Computed values

Formula; Symmetry; Case; Method; Result; measured
Ag7Cu3; P4/mmm, no. 123; -; DFT-r2SCAN; "length of lattice vector a 2.910 Å; unit cell dimension c 18.37 Å; crystallographic density Dx 10.10 g cm⁻³; mean nearest-neighbour distance 2.722 Å; separation of the closest pair of atoms 2.461 Å"; -
InB4P5; Imm2; -; DFT-r2SCAN; "length of lattice vector a 3.342 Å; lattice parameter b 17.17 Å; unit cell dimension c 4.832 Å"; -
Rh4NiSi2; R-3m; -; DFT-r2SCAN; "length of lattice vector a 4.034 Å; unit cell dimension c 19.74 Å; crystallographic density Dx 9.426 g cm⁻³; mean nearest-neighbour distance 2.437 Å; separation of the closest pair of atoms 2.409 Å"; -
Cu2Al3; P-3m1, no. 164; point defect Rh_Cu, 1 of 18 replaced; DFT-r2SCAN; "length of lattice vector a 4.114 Å; unit cell dimension c 4.979 Å; mean dopant-site bond length (CN = 11) 2.603 Å; relative change in volume per atom 0.332 %"; -
Zr2In9; P-3m1, no. 164; point defect Ta_Zr, 1 of 6 replaced; DFT-r2SCAN; "length of lattice vector a 6.197 Å; unit cell dimension c 7.983 Å; mean dopant-site bond length (CN = 12) 3.141 Å; relative change in volume per atom 0.422 %"; -
ScCoZn; P31m, no. 157; -; DFT-PBEsol; "length of lattice vector a 6.568 Å; unit cell dimension c 3.557 Å"; -
Mg3BN3; P63/mmc; Hf substituting for Mg (3-fold site), 1 in 18; DFT-r2SCAN; "length of lattice vector a 3.618 Å; unit cell dimension c 15.43 Å; mean dopant-site bond length (CN = 3) 2.068 Å; relative change in volume per atom 1.017 %"; -
CsIrS2; P63/mmc, no. 194; -; DFT-r2SCAN; "length of lattice vector a 3.761 Å; unit cell dimension c 14.60 Å; crystallographic density Dx 7.228 g cm⁻³; mean nearest-neighbour distance 2.661 Å; separation of the closest pair of atoms 2.427 Å"; -
Be3CdZn2Te6; P3m1, no. 156; point defect Cl_Te (site 2 of 6), 1 of 24 replaced; DFT-r2SCAN; "length of lattice vector a 4.181 Å; unit cell dimension c 21.02 Å; mean dopant-site bond length (CN = 4) 2.597 Å; relative change in volume per atom -0.367 %"; -
Pb5S2Te3; C2/m; Bi substituting for Te (site 1 of 2), 1 in 9; DFT-r2SCAN; "length of lattice vector a 7.760 Å; lattice parameter b 4.434 Å; unit cell dimension c 18.47 Å; mean dopant-site bond length (CN = 6) 3.223 Å; relative change in volume per atom 0.376 %"; -
AlTaC2; P3m1, no. 156; -; DFT-r2SCAN; "length of lattice vector a 3.561 Å; unit cell dimension c 4.510 Å"; -
ErV2Ga4; I4/mmm; -; DFT-PBEsol; "length of lattice vector a 6.541 Å; unit cell dimension c 5.139 Å; crystallographic density Dx 8.278 g cm⁻³; mean nearest-neighbour distance 2.612 Å; separation of the closest pair of atoms 2.570 Å"; a = 6.585, c = 5.237 Å (diffraction)